Formula, Symmetry, System, Method, Calculated energy band gap [eV], observed
ZnSn5O6, Cm, pressure: 10 GPa, PBE+D3(BJ), 0.00, -
LaBi2O4Cl, P4/mmm, -, HSE06 hybrid DFT, 2.17, "LaBi2O4Cl (P21/c): band gap 2.79 eV (powder, optical absorption edge)"
MgSnO2, P4mm, -, GW (G₀W₀@PBE), 2.47, -
Ag6InSn, P4/mmm, ε_biax = +2% in the (100) plane, r2SCAN+D3(BJ), 0.00, -